Relaxed structures from a DFT study of Au on Y's site in YOF (R-3m)

They can include metastable forms and reference structures, such as a clean host or a free molecule. Learned potentials proposed many of the starting structures, and made any amorphous part.

A periodic cell (AuF22O22Y21, charge +4), relaxed in DD-RSH-CAM with forces of up to 0.21 eV/Å left:
66
Lattice="7.5924 -6.5752 0 -7.5924 -2.1917 6.2998 -1.8981 -7.6711 -6.2998" pbc="T T T"
F -0.111 -8.692 -5.474
Y 3.695 -13.164 -4.583
Y 1.84 -9.966 -4.453
Y -1.927 -9.913 -4.545
O 1.882 -14.23 -3.919
O 3.749 -11.105 -3.856
O -0.102 -10.959 -3.864
O 1.822 -7.549 -3.907
O -1.74 -7.575 -3.66
O 1.142 -6.624 -3.03
O -5.754 -9.905 -2.265
O -0.05 -13.163 -2.222
O 1.958 -9.861 -2.202
O 5.671 -9.803 -2.233
O -2.128 -9.565 -2.173
O -3.632 -6.949 -2.186
O 3.85 -6.624 -2.222
Au -1.941 -7.717 -1.76
Y 3.849 -10.928 -1.662
Y -5.752 -7.781 -1.654
Y 5.738 -7.632 -1.707
Y 0.049 -4.206 -1.713
Y -3.937 -10.972 -1.57
Y 0.077 -11.039 -1.642
Y 2.123 -7.75 -1.472
F -1.562 -5.774 -1.321
F -0.108 -8.406 -1.148
F 2.01 -12.115 -0.802
F -7.607 -8.773 -0.701
F -5.754 -12.037 -0.551
F -1.939 -11.892 -0.643
F 1.744 -5.54 -0.647
F 0.031 -2.201 -0.645
F 3.903 -8.789 -0.53
F -4.177 -9.011 -0.434
F -2.071 -7.723 0.309
F 0.112 -10.818 0.61
F -1.959 -14.28 0.713
F -5.803 -7.57 0.734
F -3.613 -4.488 0.651
F -0.142 -4.359 0.7
F 1.877 -7.729 0.763
F 3.707 -4.39 0.785
F 5.846 -7.616 0.853
F -3.933 -11.034 1.019
Y -7.644 -8.591 1.514
Y -1.967 -12.017 1.82
Y 0.052 -8.797 1.843
Y 3.828 -8.788 1.847
Y -3.745 -8.726 1.772
Y -5.665 -5.493 1.783
Y 1.837 -5.505 1.82
Y -1.906 -5.442 1.904
O 1.942 -9.902 2.326
O -1.86 -9.815 2.299
O -3.761 -6.6 2.346
O -0.064 -6.601 2.326
O -7.673 -6.498 2.338
O -1.862 -3.285 2.464
O 0.024 -8.765 4.045
O -5.666 -5.477 4.024
O -1.947 -5.49 4.115
Y -3.822 -6.621 4.604
Y -0.053 -6.575 4.588
Y -5.69 -3.309 4.598
F -1.94 -7.69 5.708

A periodic cell (AuF22O22Y21, charge +3, net moment 1 μB), relaxed in HSE06 with forces of up to 0.13 eV/Å left:
66
Lattice="7.5924 -6.5752 0 -7.5924 -2.1917 6.2998 -1.8981 -7.6711 -6.2998" pbc="T T T"
F -0.115 -8.704 -5.508
Y 3.706 -13.137 -4.565
Y -1.912 -9.856 -4.5
Y 1.85 -9.936 -4.488
O 3.768 -11.03 -3.952
O 1.823 -7.623 -3.992
O 1.896 -14.199 -3.899
O -0.082 -10.936 -3.875
O -1.899 -7.574 -3.726
O 0.858 -7.159 -3.005
O -5.745 -9.873 -2.257
O 1.992 -9.86 -2.262
O 5.678 -9.78 -2.257
O -0.048 -13.128 -2.214
O -3.846 -6.618 -2.22
O 3.798 -6.603 -2.236
O -1.942 -9.641 -2.136
Au -1.909 -7.745 -1.779
Y 3.854 -10.932 -1.704
Y -5.767 -7.72 -1.654
Y 5.737 -7.609 -1.72
Y 0.027 -4.199 -1.683
Y -3.888 -10.939 -1.583
Y 0.061 -10.931 -1.616
Y 2.128 -7.794 -1.388
F -1.596 -5.764 -1.337
F 1.931 -12.005 -0.667
F -1.961 -11.941 -0.657
F -7.626 -8.774 -0.709
F 1.659 -5.58 -0.725
F 0.02 -2.171 -0.651
F -5.746 -12.024 -0.583
F -4.09 -8.89 -0.511
F 0.257 -8.835 -0.548
F 3.924 -8.796 -0.526
F -1.922 -7.749 0.32
F -3.56 -4.483 0.62
F -1.954 -14.257 0.688
F -5.81 -7.588 0.741
F -0.143 -4.35 0.7
F 3.665 -4.408 0.718
F -0.016 -11.049 0.777
F 5.802 -7.612 0.81
F -3.901 -10.969 0.915
F 2.002 -7.612 0.855
Y -7.691 -8.635 1.524
Y -1.933 -12.013 1.795
Y 0.033 -8.781 1.76
Y -3.75 -8.726 1.76
Y -5.691 -5.497 1.769
Y 1.85 -5.468 1.847
Y 3.846 -8.756 1.853
Y -1.9 -5.423 1.881
O 1.949 -9.893 2.278
O -1.884 -9.787 2.303
O -3.76 -6.598 2.32
O -0.06 -6.582 2.314
O -7.656 -6.618 2.413
O -1.847 -3.247 2.467
O 0.023 -8.751 4.023
O -5.673 -5.469 4.021
O -1.953 -5.465 4.087
Y -3.819 -6.596 4.593
Y -0.05 -6.556 4.577
Y -5.699 -3.288 4.567
F -1.94 -7.665 5.666

A periodic cell (AuF22O22Y21, charge -2), relaxed in HSE06 with forces of up to 0.13 eV/Å left:
66
Lattice="7.5924 -6.5752 0 -7.5924 -2.1917 6.2998 -1.8981 -7.6711 -6.2998" pbc="T T T"
F 0.084 -8.839 -5.656
Y 1.903 -9.858 -4.556
Y -1.922 -9.837 -4.577
O -1.952 -7.645 -4.559
Y 3.768 -13.147 -4.53
O 3.818 -10.951 -4.026
O -0.007 -10.932 -3.976
O 1.877 -7.657 -4.008
O 1.937 -9.889 -2.366
O 0.011 -13.131 -2.259
O -1.957 -9.948 -2.291
O 5.674 -9.814 -2.293
O -3.937 -6.495 -2.347
O 0.064 -6.496 -2.254
Au -1.203 -8.074 -2.122
Y 3.807 -11.01 -1.746
Y -3.844 -10.936 -1.736
Y 0.028 -10.937 -1.721
Y -5.644 -7.662 -1.732
Y 1.901 -7.705 -1.737
Y 5.658 -7.649 -1.721
Y -0.06 -4.369 -1.694
F -5.68 -12.062 -0.715
F -1.938 -12.015 -0.735
F -7.599 -8.773 -0.67
F 3.715 -8.773 -0.704
F 1.904 -5.455 -0.68
F -0.04 -2.174 -0.666
F 1.872 -12.009 -0.644
F -4.004 -8.862 -0.587
F -1.918 -5.257 -0.57
F 0.547 -9.09 -0.365
F -1.864 -14.09 0.63
F 5.536 -7.741 0.634
F -3.798 -10.993 0.719
F -5.767 -7.605 0.73
F 0.047 -4.352 0.73
F 3.776 -4.373 0.7
F -0.084 -11.103 0.765
F 1.945 -7.542 0.778
F -3.88 -4.362 0.755
F -1.892 -7.66 0.859
Y -7.635 -8.758 1.723
Y 3.744 -8.768 1.741
Y -3.799 -8.745 1.722
Y -1.92 -5.481 1.732
Y -1.917 -12.042 1.761
Y -0.042 -8.726 1.779
Y -5.751 -5.468 1.778
Y 1.904 -5.453 1.787
O 1.832 -9.854 2.323
O -1.922 -9.848 2.324
O -3.843 -6.558 2.316
O 3.779 -6.592 2.317
O 0.006 -6.53 2.336
O -1.926 -3.279 2.293
O -7.632 -6.595 2.367
O -3.814 -8.756 4.017
O -0.037 -8.737 4.042
O -5.732 -5.451 4.039
O -1.929 -5.481 4.007
O -3.845 -2.211 3.977
Y -3.829 -6.566 4.561
Y -0.013 -6.534 4.584
Y -5.731 -3.26 4.572
F -1.926 -7.642 5.617

A periodic cell (AuF22O22Y21, charge +3, net moment 1 μB), relaxed in DD-RSH-CAM:
66
Lattice="7.5924 -6.5752 0 -7.5924 -2.1917 6.2998 -1.8981 -7.6711 -6.2998" pbc="T T T"
F -0.121 -8.701 -5.501
Y 3.704 -13.131 -4.587
Y -1.903 -9.852 -4.484
Y 1.86 -9.932 -4.492
O 3.773 -11.02 -3.964
O 1.831 -7.617 -3.991
O 1.893 -14.197 -3.897
O -0.066 -10.945 -3.878
O -1.91 -7.576 -3.707
O 0.88 -7.155 -3.018
O -5.754 -9.875 -2.256
O 2 -9.845 -2.269
O 5.681 -9.771 -2.252
O -3.979 -6.522 -2.251
O -0.062 -13.139 -2.209
O -1.91 -9.666 -2.133
Au -1.844 -7.78 -1.78
Y 3.846 -10.885 -1.703
Y 5.743 -7.604 -1.724
Y 0.017 -4.204 -1.684
Y -3.882 -10.928 -1.582
Y 0.066 -10.935 -1.612
Y -5.81 -7.736 -1.641
Y 2.132 -7.783 -1.393
F -1.624 -5.8 -1.409
F 1.907 -11.999 -0.664
F -7.631 -8.778 -0.697
F 1.661 -5.577 -0.729
F 0.023 -2.181 -0.655
F -5.739 -12.018 -0.585
F -1.97 -11.937 -0.646
F -4.113 -8.891 -0.511
F 0.323 -8.881 -0.511
F 3.918 -8.785 -0.525
F -1.895 -7.808 0.299
F -3.553 -4.476 0.617
F -1.949 -14.268 0.683
F -5.829 -7.587 0.742
F 3.676 -4.406 0.72
F -0.15 -4.35 0.701
F -0.016 -11.064 0.783
F 5.811 -7.607 0.822
F -3.896 -10.958 0.927
F 2.013 -7.606 0.852
Y -7.697 -8.642 1.532
Y -3.731 -8.726 1.749
Y -1.931 -12.012 1.795
Y 0.042 -8.787 1.764
Y -5.702 -5.501 1.77
Y 3.842 -8.747 1.858
Y 1.851 -5.47 1.852
Y -1.899 -5.409 1.9
O 1.948 -9.898 2.282
O -1.874 -9.789 2.304
O -3.758 -6.596 2.311
O -0.063 -6.58 2.314
O -7.665 -6.621 2.418
O -1.848 -3.238 2.475
O 0.028 -8.752 4.029
O -5.679 -5.475 4.021
O -3.781 -8.792 4.065
O -1.956 -5.463 4.09
Y -3.821 -6.596 4.583
Y -0.057 -6.559 4.574
Y -5.7 -3.297 4.568
F -1.941 -7.664 5.67

A periodic cell (AuF22O22Y21, charge -1, net moment 1 μB), relaxed in DD-RSH-CAM:
66
Lattice="7.5924 -6.5752 0 -7.5924 -2.1917 6.2998 -1.8981 -7.6711 -6.2998" pbc="T T T"
F 0.024 -8.788 -5.617
Y 3.745 -13.154 -4.61
Y 1.918 -9.872 -4.568
Y -1.892 -9.936 -4.507
O -1.894 -7.681 -4.188
O 0.068 -10.971 -4.007
O 3.801 -11.003 -3.994
O 1.915 -7.676 -4.018
O -1.899 -10.101 -2.369
O 0.011 -13.174 -2.272
O 1.941 -9.869 -2.33
O 5.685 -9.861 -2.304
O -3.888 -6.586 -2.292
O 0.106 -6.58 -2.297
Au -1.891 -6.99 -2.167
Y -3.777 -10.947 -1.74
Y -0.015 -10.941 -1.733
Y 3.784 -10.944 -1.73
Y -5.692 -7.723 -1.716
Y 1.913 -7.717 -1.721
Y 5.697 -7.675 -1.743
Y 0.006 -4.352 -1.716
F -5.702 -12.066 -0.691
F 1.897 -12.046 -0.688
F -7.582 -8.791 -0.672
F 3.786 -8.794 -0.691
F 1.905 -5.469 -0.697
F -0.011 -2.211 -0.693
F -1.903 -12.104 -0.648
F -3.999 -8.902 -0.586
F 0.201 -8.898 -0.594
F -1.886 -5.246 -0.52
F -1.877 -14.241 0.682
F -3.774 -11.037 0.731
F -0.024 -11.039 0.731
F 5.657 -7.687 0.676
F -5.746 -7.628 0.714
F 1.937 -7.629 0.716
F -3.879 -4.382 0.718
F 0.075 -4.374 0.746
F 3.812 -4.403 0.679
F -1.907 -7.661 0.871
Y -1.898 -12.082 1.747
Y -7.528 -8.761 1.701
Y -3.764 -8.771 1.718
Y -0.033 -8.759 1.71
Y 3.775 -8.789 1.742
Y -5.713 -5.47 1.75
Y -1.911 -5.506 1.767
Y 1.903 -5.491 1.777
O -1.897 -9.893 2.308
O 1.858 -9.86 2.299
O -7.597 -6.6 2.336
O -3.834 -6.575 2.324
O 0.016 -6.572 2.321
O 3.808 -6.586 2.311
O -1.945 -3.307 2.276
O -3.782 -8.778 4.013
O -0.012 -8.762 4.014
O -5.71 -5.469 4.012
O -1.907 -5.507 4.024
O -3.835 -2.213 3.974
Y -3.814 -6.584 4.559
Y 0.003 -6.567 4.565
Y -5.709 -3.292 4.555
F -1.896 -7.673 5.628

A periodic cell (AuF22O22Y21, charge -1, atomic moments summing to 0.9 μB), relaxed in r2SCAN:
66
Lattice="7.5924 -6.5752 0 -7.5924 -2.1917 6.2998 -1.8981 -7.6711 -6.2998" pbc="T T T"
F 0.022 -8.795 -5.621
Y 3.751 -13.16 -4.608
Y 1.917 -9.874 -4.574
Y -1.894 -9.931 -4.516
O -1.894 -7.693 -4.204
O 0.061 -10.972 -4.01
O 3.802 -11.007 -3.999
O 1.92 -7.678 -4.024
O -1.899 -10.048 -2.355
O 0.006 -13.17 -2.264
O -5.735 -9.889 -2.315
O 1.942 -9.873 -2.319
O 5.688 -9.856 -2.298
O -3.896 -6.598 -2.274
O 0.116 -6.592 -2.278
Au -1.891 -6.987 -2.153
Y 3.79 -10.951 -1.72
Y -3.772 -10.936 -1.729
Y -0.02 -10.93 -1.724
Y -5.703 -7.726 -1.704
Y 1.923 -7.722 -1.71
Y 5.699 -7.673 -1.736
Y 0.002 -4.36 -1.706
F -5.702 -12.066 -0.684
F -1.9 -12.089 -0.652
F 1.895 -12.048 -0.679
F -7.591 -8.794 -0.665
F 3.795 -8.795 -0.679
F 1.904 -5.475 -0.684
F -0.015 -2.206 -0.68
F -3.969 -8.88 -0.602
F 0.171 -8.874 -0.609
F -1.89 -5.235 -0.512
F -1.879 -14.244 0.68
F -3.774 -11.031 0.717
F -0.022 -11.031 0.719
F 5.661 -7.693 0.674
F -5.735 -7.637 0.706
F 1.935 -7.639 0.707
F -3.874 -4.386 0.714
F 0.07 -4.38 0.735
F 3.806 -4.404 0.675
F -1.905 -7.654 0.805
Y -1.898 -12.084 1.743
Y -7.534 -8.771 1.704
Y -3.76 -8.767 1.702
Y -0.035 -8.757 1.694
Y 3.776 -8.79 1.739
Y -5.714 -5.473 1.744
Y -1.911 -5.508 1.766
Y 1.904 -5.49 1.77
O -1.897 -9.889 2.295
O 1.856 -9.862 2.291
O -7.596 -6.606 2.331
O -3.83 -6.577 2.317
O 0.013 -6.574 2.314
O 3.805 -6.587 2.306
O -1.942 -3.309 2.274
O -3.781 -8.778 4.019
O -0.012 -8.764 4.019
O -5.711 -5.475 4.021
O -1.905 -5.504 4.035
Y -3.811 -6.584 4.569
Y 0.002 -6.569 4.573
Y -5.713 -3.296 4.564
F -1.9 -7.675 5.634
